First-principles data

- ordered In0.25Ga0.75As [Amm2, No. 38]: DFT-r2SCAN lowest Γ-point phonon frequency excluding acoustic modes (imaginary reported as negative) 45.23 cm^-1
- rocksalt InAs: DFT-r2SCAN bulk modulus 72 GPa; vs measured: bulk modulus 40.6 GPa (rock-salt, high-pressure phase, extrapolated to zero pressure, EDXD)
- Ni2PtRuGe4 [Pm, No. 6], +2.4% equibiaxial strain in (001), other strain components zero: DFT-PBEsol density of states within about 0.2 eV of the Fermi energy 0.326 states/eV per atom, strain energy per atom 19.09 meV atom⁻¹, average in-plane stress (tensile positive) 8.307 GPa
- CoVSi [Pnma, No. 62], +3% biaxial strain parallel to (001): PET-OMAD-S (machine-learned potential) volume per atom 12.1 Å3/atom; vs measured: unstrained CoVSi (Pnma): volume 12.23 Å³/atom (293 K, diffraction)
- Sn2CoMnO6 [R3, No. 146], +3% equibiaxial strain in (0001), other strain components zero: DFT-PBE (remark: not the ground state; doubtful) density of states within about 0.2 eV of the Fermi energy 0.110 states/eV per atom, spin polarisation near the Fermi level 35.32 %, strain energy per atom 24.61 meV atom⁻¹
- VCoO2F2 [Ama2, No. 40]: DFT-r2SCAN net magnetization 0.33 Bohr magnetons per atom
- Nb2P5 [Pnma, No. 62], -1% biaxial strain parallel to (001): DFT-PBE density of states within about 0.4 eV of the Fermi energy 0.361 states/eV per atom, strain energy per atom 3.184 meV atom⁻¹, average in-plane stress (tensile positive) -3.156 GPa
- Ac [Fm-3m, No. 225]: optB86b-vdW (remark: doubtful) avg. Fermi velocity vF 3.826 10⁵ m/s